Calculations on brucite MgH2O2 (space group P-3m1) (+2.25% shear strain between [0001] and [1-100]) with PBE+D3(BJ) yield a lowest zone-center optical phonon frequency (negative if imaginary) of 282.4 cm^-1.
Calculations on Ni2WSn (space group Fm-3m) with DFT-LDA yield a calculated E_g of 0.00 eV.
Calculations on the La-Fe-Pt-Ga compound LaFePtGa₂ (space group I-4m2) with DFT (PBE) yield a mean density of states in a window of roughly ±0.2 eV centred on E_F of 1.034 states/eV per atom, a spin polarization near the Fermi level of -30.71 % and a largest on-site spin moment of 2.476 Bohr magnetons.
Calculations on the hafnium tin oxide HfSn₃O₈ (space group P-4m2) with r2SCAN meta-GGA yield a ΔE_f of -2.21 eV/atom.
With DFT (PBE), we obtain for the potassium lanthanum titanium oxide KLaTi₂O₆ (space group Fm-3m) (remark: doubtful: it includes the strain energy of another functional's geometry) an energy relative to the Pmm2 ordering of 53.70 meV atom⁻¹.
Calculations on a 2D slab of C with PET-OMat-S (machine-learned potential) (remark: without LO-TO splitting) yield a highest phonon wavenumber at q = 0 (without LO–TO splitting) of 1554 cm^-1.
Calculations on ZrSiN₂ (space group P4/mmm) with DFT (PBEsol) (remark: without LO-TO splitting) yield a highest phonon wavenumber at q = 0 (without LO–TO splitting) of 539 cm^-1.
Calculations on Sr2LaRuO6 (space group R-3) (-1.5% biaxial strain in the (11-20) plane) with DFT (PBE) yield a largest on-site spin moment of 1.544 Bohr magnetons, an energy difference ΔE with respect to the unstrained lattice of 4.274 meV atom⁻¹ and a mean in-plane stress (negative in compression) of -2.993 GPa.
With GW (G0W0@PBEsol), we obtain for the cesium rubidium oxide CsRbO (space group F-43m) a calculated E_g of 2.72 eV.
Calculations on calcite-type FeBO₃ with DFT (PBEsol) (remark: not the ground state) yield a mean density of states in a window of roughly ±0.2 eV centred on E_F of 0.553 states/eV per atom, a spin polarization near the Fermi level of -22.32 % and a largest on-site spin moment of 3.736 Bohr magnetons. When FeBO3 (R-3c) is measured, the ordered moment is 4.7 μB (for Fe, at 77 K).
Calculations on a 2D slab of BiSBr (biaxial strain ε_∥ = +0.75%) with HSEsol yield a conduction band minimum below the vacuum level of 5.12 eV.
Calculations on MnFeGe2 (space group P21) (+1.6% uniaxial strain along [100]) with DFT (PBE) yield a mean density of states in a window of roughly ±0.2 eV centred on E_F of 0.708 states/eV per atom, a spin polarization near the Fermi level of -61.29 %, a largest on-site spin moment of 2.007 Bohr magnetons, an energy difference ΔE with respect to the unstrained lattice of 2.074 meV atom⁻¹ and a uniaxial stress (+ tensile, − compressive) of 3.083 GPa.